## half-Heusler NbIrGe (F-43m)
LDA results
heat of formation: -0.58 eV/atom

## Cu3Sc3SiSe8 (P-4, #81)
PBEsol results
Hill shear modulus: 5.05 GPa
modulus of elasticity (Hill average): 14.65 GPa
C11: 62.85 GPa
C12: 37.70 GPa
C13: 49.77 GPa

## calcium peroxide (Cmcm, #63)
HSE06 results
calculated band gap E_g: 4.51 eV

## KCuO (I4/mmm, #139), (001) in-plane biaxial strain of +1.5%
HSE06 results
lowest zone-center optical phonon frequency (negative if imaginary): 65.48 cm^-1

## RhCu2Al (F-43m, #216)
r2SCAN results
heat of formation: -0.40 eV/atom

## Ag3CuIn2 (Pm, #6), shear strain of +0.75% between the [001] and [010] directions
HISS results
density of states N(E) averaged over approximately E_F ± 0.2 eV: 0.218 states/eV per atom
elastic strain energy: 0.130 meV per atom
shearing stress: 0.281 GPa

## MoPt2-type WPt2, external pressure of 12 GPa
r2SCAN results
cell length a: 2.736 Å
lattice parameter b: 3.917 Å
cell parameter along the c axis: 8.199 Å
mass density: 21.70 g/cm^3
⟨d_NN⟩: 2.700 Å
minimum first-shell coordination distance d_min of Pt: 2.682 Å

## CdAlAsSe (R3m, #160), (0001) in-plane biaxial strain of -1%
PET-OMat-S (machine-learned potential) results
elastic strain energy: 1.801 meV per atom
average in-plane normal stress (+ tensile, − compressive): -1.097 GPa

## BeCd2SSe2 (P3m1)
r2SCAN results
atomic volume: 19.4 Å^3/atom

## Co2HfGe2 (I4/mmm)
PBEsol results
heat of formation: -0.48 eV/atom

## Na3Au2I (P4/mmm, #123)
rSCAN results
remark: doubtful: it includes the strain energy of another functional's geometry
heat of formation: -0.58 eV/atom

## CuAlSTe (Cc)
r2SCAN results
average electronic part of the relative permittivity: 7.491
direction-averaged n(0): 2.737

## MgScCu4 (F-43m)
OFR2 results
calculated band gap E_g: 0.00 eV

## Cu2TlAlS4 (I-42m, #121)
LDA results
atomic volume: 19.5 Å^3/atom

## SrInN (P4/nmm, #129)
MACE-MPA-0 (machine-learned potential) results
atomic volume: 21.3 Å^3/atom

## Mg2Rh3In (Cmmm, #65)
PBEsol results
bulk modulus B_0: 145 GPa

## NaCl-type aluminum phosphide
r2SCAN results
atomic volume: 16.1 Å^3/atom

## CoMnO3 (R3, #146)
HSE06 results
remark: doubtful: the result may owe much to the strain of another method's geometry
largest atomic spin magnetic moment: 2.255 μB

## Hg4CdSeTe4 (R3m, #160)
N12 results
lowest zone-center optical phonon frequency (negative if imaginary): 17.38 cm^-1

## zinc-blende ZnS (F-43m), -1% biaxial strain in the (111) plane
PBEsol results
atomic volume: 19.0 Å^3/atom
experimental value: unstrained ZnS (F-43m): volume 19.78 Å³/atom (diffraction)

## Sn3Se2Te (C2/c, #15)
PBEsol results
remark: without LO-TO splitting
highest optical phonon frequency at Γ: 133 cm^-1

## copper stannate (Pnma, #62)
HSE06 results
heat of formation: -1.13 eV/atom

## Ba3Sr3B2P2O6 (P-6m2)
PBEsol results
calculated band gap E_g: 1.83 eV

## CaAg5In (I-4m2, #119)
LAK results
density of states N(E) averaged over approximately E_F ± 0.2 eV: 0.394 states/eV per atom